DFT results

1. Sc2AsSe (Pmmn): DFT-LDA (remark: without LO-TO splitting) ω<sub>max</sub>(Γ) 282 cm-1
2. Pt2Mo-type VNi<sub>2</sub>, +1% uniaxial strain along [001]: r2SCAN meta-GGA a 2.508 Å, b-axis lattice constant 3.503 Å, lattice parameter c 7.612 Å, density ρ 8.359 g cm⁻³, mean distance to the closest neighbouring atom 2.496 Å, shortest Ni–X distance (X in the first shell) 2.492 Å; vs experiment: VNi2 (Immm): a = 2.559, b = 3.549, c = 7.641 Å (diffraction, on the paper's own axes)
3. intermetallic Ca<sub>10</sub>CuAg (I4/mmm, tetragonal), +2.4% biaxial strain in the (110) plane: PET-OMat-S (machine-learned potential) minimum optical phonon frequency ω<sub>min</sub> at the Γ point (imaginary modes negative) 41.92 cm-1
4. intermetallic V<sub>3</sub>Ni<sub>2</sub> (I4/mmm, tetragonal), +2% uniaxial strain along [001]: GGA-PBEsol average DOS within approximately ±0.2 eV of the Fermi level 0.899 states/eV per atom, total energy per atom referenced to zero strain 4.499 meV atom⁻¹, uniaxial stress σ (positive in tension) 6.108 GPa
5. intermetallic Ti<sub>4</sub>W (I4/m, tetragonal): r2SCAN+rVV10 theoretical band gap 0.0 eV
6. platinum nickel silicide (Pt<sub>5</sub>NiSi<sub>3</sub>) (Amm2, orthorhombic): r2SCAN meta-GGA average volume per atom 14 Å³/atom
7. GaVO4 (P2/c): GGA-PBEsol (remark: without LO-TO splitting) ω<sub>max</sub>(Γ) 816 cm-1
8. La<sub>4</sub>N<sub>2</sub>S<sub>3</sub> (C2/c, monoclinic): HSE06 hybrid DFT theoretical band gap 2.6 eV
9. HfTeSe (C2/m, monoclinic), +0.75% biaxial strain in the (100) plane: r2SCAN+D3(BJ) a 14.49 Å, b-axis lattice constant 3.900 Å, lattice parameter c 6.731 Å, density ρ 7.449 g cm⁻³, mean distance to the closest neighbouring atom 2.742 Å, shortest Te–X distance (X in the first shell) 2.895 Å
10. h-BN (P63/mmc): r2SCAN50 theoretical band gap 8.6 eV; vs experiment: band gap = 6.0 eV (hexagonal)
11. intermetallic TiCuAl<sub>4</sub> (Cmmm, orthorhombic): HSE06 hybrid DFT theoretical band gap 0.0 eV
12. ordered W<sub>0.5</sub>Mo<sub>0.5</sub> (Cmmm, orthorhombic): GAM average volume per atom 16 Å³/atom
13. tantalum molybdenum arsenide (TaMoAs<sub>2</sub>) (Imm2, orthorhombic): GGA-PBEsol room-temperature resistivity 25 μΩ-cm
14. Zr6CuSi2 (P-62m): GGA-PBEsol (remark: without LO-TO splitting) ω<sub>max</sub>(Γ) 319 cm-1
15. intermetallic Cr<sub>2</sub>Ir (Cmcm, orthorhombic), +1.12% shear strain between [100] and [010]: PET-OMat-S (machine-learned potential) total energy per atom referenced to zero strain 0.595 meV atom⁻¹, τ 1.353 GPa
16. Sr4MnPdO6 (C2/m): HSE06 hybrid DFT (remark: doubtful) enthalpy of formation -2.3 eV atom⁻¹
17. ordered Zr<sub>0.5</sub>Ti<sub>0.5</sub>Se<sub>1.5</sub>Te<sub>0.5</sub> (P3m1, trigonal): r2SCAN+rVV10 theoretical band gap 0.0 eV
18. intermetallic Ti<sub>4</sub>CoCu<sub>3</sub> (P4mm, tetragonal): r2SCAN-L average DOS within approximately ±0.2 eV of the Fermi level 0.790 states/eV per atom
19. ordered W<sub>0.5</sub>Mo<sub>0.5</sub>Se<sub>2</sub> (Cm, monoclinic), at 2 GPa: r2SCAN+D3(BJ) average volume per atom 20 Å³/atom
20. intermetallic Ti<sub>2</sub>ZrNi (P4/mmm, tetragonal): r2SCAN+rVV10 enthalpy of formation -0.2 eV atom⁻¹
21. CoPdO2 (R-3m), on the lattice of RhPdO2: r2SCAN meta-GGA theoretical band gap 0.0 eV; vs experiment: unstrained CoPdO2 (R-3m): band gap = 0 eV (a metal, no gap)
22. RbKAuAs (Ama2), at 1.5 GPa: r2SCAN meta-GGA average volume per atom 29 Å³/atom
23. intermetallic Ti<sub>3</sub>Pt (Pm-3n, cubic), +1.5% shear strain between [001] and [110]: DFT-LDA average DOS within approximately ±0.2 eV of the Fermi level 1.275 states/eV per atom
24. BeZn3S4 (I-42m): vdW-DF3-opt1 theoretical band gap 2.6 eV